At the PBEsol+DMFT level, InAu₂Fe in Pmmm, orthorhombic shows a largest long-lived d-shell local moment in the paramagnetic state of 2.420 μB and a largest instantaneous d-shell magnetic moment of 2.627 μB. At the SevenNet-l3i5 (machine-learned potential) level, Zn₃CoCa in Pm3̄m, cubic shows a Voigt–Reuss–Hill shear modulus of 18.41 GPa, a Young's modulus (Voigt–Reuss–Hill average) of 50.48 GPa, an elastic stiffness c11 of 158.3 GPa, an elastic stiffness c12 of 18.37 GPa, an elastic stiffness c44 of 4.01 GPa and a ν_VRH of 0.371. According to hybrid DFT (HSE06), Co₆Hf₂C in Fm3̄m, cubic (spins ferromagnetic) (remark: doubtful: it includes the strain energy of another functional's geometry) has a ΔHf of -0.1 eV per atom. At the DFT (r2SCAN) level, Sn₃Ni₂ in P3̄m1, trigonal (on the lattice of Ni2In3) shows a mean nearest-neighbour distance of 2.620 Å and an average distance from the Sn site to its first coordination shell of 2.848 Å. At the hybrid DFT (HSE06) level, PdPtCu4Zn6 in I4/mmm shows a ΔHf of -0.3 eV per atom. At the SCAN level, Co₂OS in I4̄2d, tetragonal (remark: not the ground state; doubtful) shows a density of electronic states g(E) within roughly 0.2 eV on either side of the Fermi level of 1.031 states/eV per atom. According to DFT (r2SCAN), RbSbF4 in C2 has a mass density of 4.065 g/cm3, a mean nearest-neighbour distance of 2.140 Å, a lattice parameter b of 4.712 Å, a length of lattice vector c of 6.568 Å, a β (conventional cell) of 106.6 ° and an average of the 8 shortest interatomic distances from the Rb site of 2.941 Å. According to PET-OMat-S (machine-learned potential), MnTlOSe in P4/nmm, tetragonal has a lowest optical-branch frequency at the BZ center (negative for an imaginary mode) of -48.81 cm⁻¹. According to mBEEF, C₃₈H₄₀Cl₆N₆O₂S₂ in P1̄, triclinic (at 1 GPa) (remark: doubtful) has an electron effective mass of 1.06 mₑ. In the lab, unstrained WO3 (P21/c) shows a band gap of 2.75 eV. According to vdW-DF-cx, monoclinic WO₃ in P2₁/c, monoclinic (+3% shear strain between [010] and [001]) has a theoretical electronic band gap of 1.5 eV. Experiment gives GaTe (C2/m) at ambient pressure a volume of 29.94 Å³/atom (diffraction). At the rev-vdW-DF2 level, hexagonal GaTe in P63/mmc (at 8 GPa) shows a volume per atom of 26 Å3/atom. As measured, Cu3Se2 (P-421m) at ambient pressure has a volume of 17.54 Å³/atom (diffraction). At the PET-MAD-S 1.6 (machine-learned potential) level, Cu₃Se₂ in R32, rhombohedral (at 4 GPa) shows a volume per atom of 16 Å3/atom. At the DFT (r2SCAN) level, Nb₃TaAs₂P₂ in C2, monoclinic shows a minimum distance from P to its nearest neighbors of 2.528 Å and a longest P bond length in the first coordination shell of 2.569 Å. At the MACE-MPA-0 (machine-learned potential) level, double perovskite Ba2YSbO6 in Fm-3m shows a volume per atom of 15 Å3/atom. At the DFT-PBEsol level, RuCoIrTi in F4̄3m, cubic shows a ΔHf of 0.0 eV per atom. According to HLE17, Ni₅Sn in P6̄2m, hexagonal has a density of electronic states g(E) within roughly 0.2 eV on either side of the Fermi level of 0.976 states/eV per atom, a spin polarization near EF of -28.25 % and a maximum atom-resolved spin moment of 0.131 μB.